Simulation summary

Crystal & Space group & System & Theory & Calculated band gap E_g [eV] & experiment \\
\hline
Co2PdSi6 & P-3m1 & (10-10) slab, 6.5 Å film & r2SCAN & 0.00 & - \\
Cs3KPd2Cl8 & Fmmm & - & PBEsol & 1.69 & - \\
4H-Ge & - & (0001) slab, 6.7 Å film, hydrogen-capped & PBEsol & 0.71 & - \\
ordered Cd0.5Zn0.5Se & R3m & (11-20) slab, 6.1 Å film & HSE06@PBE & 2.61 & bulk Cd0.5Zn0.5Se (alloy, F-43m): band gap 2.1 eV (experimental value quoted from Adachi's 2009 compilation) \\
KSbS2 & C2/c & (001) slab, 5.9 Å film & HSE06@PBE & 2.21 & bulk KSbS2 (C2/c): band gap 1.67 eV (polycrystal, 300 K, database entry flagged as not calculated) \\
MgO & - & (001) slab, 6.4 Å film & vdW-DF & 3.57 & bulk MgO (rocksalt, Fm-3m): band gap 7.77 eV (300 K) \\
rock-salt SrS & Fm-3m & - & HSE06 & 3.48 & band gap 4.1 eV \\
MgSn4GeO6 & Pmm2 & - & LDA & 0.23 & - \\
Al2InScO6 & Cm & - & AM05 & 3.23 & - \\
LaYO3 & P-3m1 & - & HSE06@PBE & 5.72 & - \\
TaTiGe2Si2 & F222 & (110) slab, 8.4 Å film & LDA & 0.00 & - \\
Te & Cmmm & (100) slab, 4.5 Å film & optB88-vdW & 0.00 & bulk Te (trigonal): band gap 0.32 eV (low (cryogenic) temperature) \\
monoclinic TaBiBa2O6 & - & (010) slab, 12.2 Å film & PBE & 2.58 & TaBiBa2O6 (R-3): band gap 3.2 eV (film, 40 nm, optical absorption) \\
Al4P2AsSb & Cm & (010) slab, 10.1 Å film & HSE06@PBE & 1.32 & - \\
bromellite (BeO) & - & (11-20) slab, 13.5 Å film & SCAN & 6.83 & bulk BeO (wurtzite, P63mc): band gap 10.6 eV \\
BP & Fmm2 & - & LDA & 0.00 & BP (F-43m): band gap 2.0 eV (300 K) \\